{"formula": "triclinic Mg2B2O5", "xc": "DFT-r2SCAN", "atomic volume [A^3/atom]": 9.5, "lab value": "volume 9.52 Å³/atom (296 K, diffraction)"}